Pd6GeSi2 in P-62m; MACE-MPA-0 (machine-learned potential); lowest ω_opt(Γ) (< 0 if imaginary): 27.60 cm^-1
L12 AuPd3, -2% (110) biaxial strain; EAM (force field); lowest ω_opt(Γ) (< 0 if imaginary): 106.5 cm^-1
ReSSe in P63mc; optB88-vdW; lowest ω_opt(Γ) (< 0 if imaginary): 23.42 cm^-1
CuAl in R-3m, under uniaxial strain of +2.4% in the [0001] direction; PET-OMat-S (machine-learned potential); lowest ω_opt(Γ) (< 0 if imaginary): 139.7 cm^-1
MoOS in P4/nmm; PET-OMat-S (machine-learned potential); lowest ω_opt(Γ) (< 0 if imaginary): 93.92 cm^-1
MoWS2Se2 in P-6m2, +3% (0001) biaxial strain; PET-OMAD-S+D3(BJ) (machine-learned potential); lowest ω_opt(Γ) (< 0 if imaginary): 33.29 cm^-1
SnGeSe2, 2D slab, -1% uniaxial strain along the shortest lattice vector; DFT-PBE; lowest ω_opt(Γ) (< 0 if imaginary): 57.12 cm^-1
2H-carborundum in P6_3mc, initial structure: wurtzite; DFT-PBE; lowest ω_opt(Γ) (< 0 if imaginary): 257.1 cm^-1; average electronic part of the relative permittivity: 7.078; long-wavelength refractive index n∞ averaged over polarisation directions: 2.660; extraordinary minus ordinary refractive index: 0.069 [measured: electronic permittivity 6.84 (along c, long-wavelength limit of Cauchy fit to measured indices), refractive index 2.6686 (2H, at 500 nm); SiC (phase not stated): size of the birefringence 0.043 (single crystal, at 589 nm)]
dipotassium triselenide in Cmc2_1, -1% (010) biaxial strain; DFT (LDA); lowest ω_opt(Γ) (< 0 if imaginary): 60.91 cm^-1
palladium dibromide, 2D slab; DFT-PBEsol; lowest ω_opt(Γ) (< 0 if imaginary): -29.86 cm^-1
Heusler FeCo2In in Fm-3m, at 6 GPa; PET-OMat-S (machine-learned potential); lowest ω_opt(Γ) (< 0 if imaginary): 185.7 cm^-1
ZrNiF6 in Fm-3m; DFT-PBE; lowest ω_opt(Γ) (< 0 if imaginary): -28.67 cm^-1
SiGeAs2O in P2_1; SevenNet-l3i5 (machine-learned potential) (remark: doubtful: it relaxed to a cell whose proportions differ from the given one's by over 8%); lowest ω_opt(Γ) (< 0 if imaginary): 35.00 cm^-1
HgZnSSe in R3m; Stillinger-Weber (force field); lowest ω_opt(Γ) (< 0 if imaginary): 68.92 cm^-1
NiAs-type NiTe in P63/mmc, -1% biaxial strain in the (0001) plane; SevenNet-l3i5 (machine-learned potential); lowest ω_opt(Γ) (< 0 if imaginary): 33.31 cm^-1
Al2GeSiO7 in Cm; MACE-MPA-0 (machine-learned potential); lowest ω_opt(Γ) (< 0 if imaginary): 43.77 cm^-1
wurtzite gallium(III) arsenide, +1.2% (0001) biaxial strain; DFT (r2SCAN); lowest ω_opt(Γ) (< 0 if imaginary): 60.94 cm^-1
InLuTe2 in I4/mcm; SevenNet-0 (machine-learned potential); lowest ω_opt(Γ) (< 0 if imaginary): 15.92 cm^-1
2H-WSSe in P63mc, +4.5% shear strain between [1-100] and [11-20]; GFN1-xTB (tight binding); lowest ω_opt(Γ) (< 0 if imaginary): 22.19 cm^-1
Sc2ZrGeO7 in Cmc21; SevenNet-l3i5+D3(BJ) (machine-learned potential); lowest ω_opt(Γ) (< 0 if imaginary): -86.23 cm^-1
WZrRb2Cl6 in P-3m1; DFT-PBEsol; lowest ω_opt(Γ) (< 0 if imaginary): -116.1 cm^-1
gallium(III) phosphide, 2D slab; DFT-PBE; lowest ω_opt(Γ) (< 0 if imaginary): -89.32 cm^-1
MoSi2-type AlAu2 in I4/mmm, pressurized to 16 GPa; SevenNet-0 (machine-learned potential); lowest ω_opt(Γ) (< 0 if imaginary): 74.99 cm^-1
AgAu3O2 in R-3m, -0.75% biaxial strain in the (0001) plane; DFT-PBEsol; lowest ω_opt(Γ) (< 0 if imaginary): 64.01 cm^-1
HgCd2S2Se in P3m1; PET-OMat-S (machine-learned potential); lowest ω_opt(Γ) (< 0 if imaginary): 26.08 cm^-1
cubic perovskite lanthanum aluminum oxide, under uniaxial strain of -1.5% in the [111] direction; DFT-PBEsol; lowest ω_opt(Γ) (< 0 if imaginary): 150.9 cm^-1
yttrium trialuminide in Fm-3m; DFT-PBEsol; lowest ω_opt(Γ) (< 0 if imaginary): 154.8 cm^-1
V2MnCoBi2 in R3m; DFT (r2SCAN); lowest ω_opt(Γ) (< 0 if imaginary): 88.70 cm^-1
4H-germanium, +0.75% (10-10) biaxial strain; MACE-MPA-0 (machine-learned potential); lowest ω_opt(Γ) (< 0 if imaginary): 57.91 cm^-1
Zr4GeP7 in Pm; PET-MAD-S 1.6 (machine-learned potential); lowest ω_opt(Γ) (< 0 if imaginary): 100.0 cm^-1
L12 Pt3Ni in Pm-3m; optB88-vdW; lowest ω_opt(Γ) (< 0 if imaginary): 116.6 cm^-1
HgCdSeTe in P3m1; MACE-MPA-0 (machine-learned potential); lowest ω_opt(Γ) (< 0 if imaginary): 30.72 cm^-1